MoO3 in Cmcm, +1% axial strain in the [010] direction; M06; calculated energy gap: 2.02 eV [measured: unstrained MoO3 (orthorhombic alpha-MoO3, Pnma): band gap 3.2 eV]
CdGa4Sb4Se in R3m; HSE; calculated energy gap: 0.77 eV
Pd5AuBi in P4/mmm; WC; calculated energy gap: 0.00 eV
C24H18N6 in P-1, pressure: 0.5 GPa; rVV10 (remark: doubtful: the gap is so narrow that the bands may be crossed or inverted); calculated energy gap: 0.13 eV
HfTiSnS6 in R3; LDA; calculated energy gap: 0.32 eV
Ti2ZnGa3 in Cmmm; r²SCAN; calculated energy gap: 0.00 eV
P3AsS6 in P2_1/m; HSE06+D3(BJ); calculated energy gap: 0.82 eV
Sc2MnCuSi4 in Amm2, biaxial ε∥ = -1.2%, (001) plane; GGA-PBEsol; calculated energy gap: 0.00 eV
Zr3Ni4Ge4 in Immm; GGA-PBEsol; calculated energy gap: 0.00 eV
MnP-type MoAs, biaxial ε∥ = -2%, (001) plane; HSE; calculated energy gap: 0.00 eV
Cu2ZnGeS3Te in P1; GGA-PBEsol (remark: doubtful: the gap is so narrow that the bands may be crossed or inverted); calculated energy gap: 0.06 eV
VS2 in Fd-3m; PBEsol+DMFT; calculated energy gap: 0.00 eV
SrPb5Te6 in C2/m, +1.5% biaxial strain in the (001) plane; LDA; calculated energy gap: 1.01 eV
Bi2S3O10 in C2/c; r²SCAN; calculated energy gap: 4.05 eV
MgVO3 in Cmcm, biaxial ε∥ = -3%, (010) plane; GGA-PBEsol; calculated energy gap: 0.90 eV
CoPd2Zn in P4mm, -0.75% biaxial strain in the (001) plane; HSE; calculated energy gap: 0.00 eV